{"formula": "Ti2AlC MAX phase", "case": "+1% [0001] uniaxial strain", "xc": "HSE06", "density of states N(E) averaged over approximately EF ± 0.2 eV [states/eV per atom]": 0.239, "E_strained − E_unstrained [meV per atom]": 1.280, "longitudinal stress in uniaxial tension (+) or compression (−) [GPa]": 2.877}
{"formula": "Mg2NbO3 (magnesium niobium oxide)", "sg": "C2/m, No. 12", "xc": "PBEsol", "remark": "doubtful: it relaxed to a cell whose proportions differ from the given one's by over 8%", "density of states N(E) averaged over approximately EF ± 0.4 eV [states/eV per atom]": 0.333}
{"formula": "KMnCl3 (potassium manganese chloride)", "sg": "Pm-3m, No. 221", "xc": "r2SCAN+rVV10", "mean atomic volume [Å³/atom]": 24.5}
{"formula": "ZnHfO3", "sg": "R-3", "xc": "r2SCANh", "calculated minimum direct band gap [eV]": 5.819}
{"formula": "Mg2SnO4 (magnesium orthostannate)", "sg": "Cmc21, No. 36", "xc": "MACE-MPA-0 (machine-learned potential)", "E_form [eV per atom]": -2.33}
{"formula": "Zn2AlBiO6 (zinc aluminum bismuth oxide)", "sg": "R3, No. 146", "xc": "DSH", "photon energy at which the absorption coefficient reaches 10 μm⁻¹ [eV]": 3.660, "reflectance (589 nm) [%]": 15.07, "RI at 589 nm": 2.269, "absorption index k at 589 nm": 0.000, "RI at 193 nm": 1.906, "absorption index k at 193 nm": 0.552}
{"formula": "Li2O (lithium oxide)", "sg": "P42/mnm, No. 136", "lab value": "Li2O (Fm-3m): volume 8.19 Å³/atom (diffraction)", "xc": "SevenNet-l3i5 (machine-learned potential)", "mean atomic volume [Å³/atom]": 9.8}
{"formula": "Cs3Cu2I (cesium copper iodide)", "sg": "P4/mmm, No. 123", "xc": "r²SCAN", "arithmetic mean of the Voigt and Reuss shear moduli [GPa]": 4.64, "isotropic Young's modulus in the Voigt–Reuss–Hill (VRH) scheme [GPa]": 11.97, "elastic constant C11 [GPa]": 20.86, "elastic constant C12 [GPa]": 7.87, "elastic constant C13 [GPa]": 1.84, "elastic constant C33 [GPa]": 21.45}
{"formula": "Ta-Mo compound Ta3Mo5", "sg": "Imm2, No. 44", "xc": "PBEsol", "remark": "without LO-TO splitting", "maximum zone-center phonon frequency (no LO-TO splitting) [cm⁻¹]": 251}
{"formula": "SnGeSSe", "sg": "Pmmn", "xc": "B1WC", "mean atomic volume [Å³/atom]": 22.6}
{"formula": "scheelite-type scandium vanadate", "lab value": "ScVO4 (I41/amd): density 3600 kg/m³", "xc": "r²SCAN", "lattice parameter a [angstrom]": 4.865, "lattice parameter c [angstrom]": 10.63, "D_calc [g/cc]": 4.221, "average distance from each atom to its closest neighbor [angstrom]": 1.809}
{"formula": "Cd3Mg2SSe4", "sg": "R3m, No. 160", "xc": "MACE-MPA-0 (machine-learned potential)", "E_form [eV per atom]": -0.88}
{"formula": "Au2CO3", "sg": "P21/m", "xc": "PBEsol", "E_form [eV per atom]": -0.50}
{"formula": "V-Cu compound V3Cu", "sg": "Pm-3m, No. 221", "xc": "PET-OMAD-S (machine-learned potential)", "arithmetic mean of the Voigt and Reuss shear moduli [GPa]": 21.74, "isotropic Young's modulus in the Voigt–Reuss–Hill (VRH) scheme [GPa]": 62.72, "elastic constant C11 [GPa]": 184.0, "elastic constant C12 [GPa]": 182.1, "elastic constant C44 [GPa]": 67.83, "Poisson's ratio from the Hill-averaged bulk and shear moduli": 0.443}
{"formula": "Ga2SeS", "sg": "P-6m2, No. 187", "lab value": "GaSe0.5S0.5 (alloy, layered hexagonal, P63/mmc): highest zone-centre phonon 340 cm⁻¹ (Raman spectroscopy)", "xc": "PET-OMAD-S+D3(BJ) (machine-learned potential)", "remark": "without LO-TO splitting", "maximum zone-center phonon frequency (no LO-TO splitting) [cm⁻¹]": 348}
{"formula": "LaBiO2Te", "sg": "P21/m, No. 11", "xc": "MACE-MPA-0 (machine-learned potential)", "mean atomic volume [Å³/atom]": 23.7}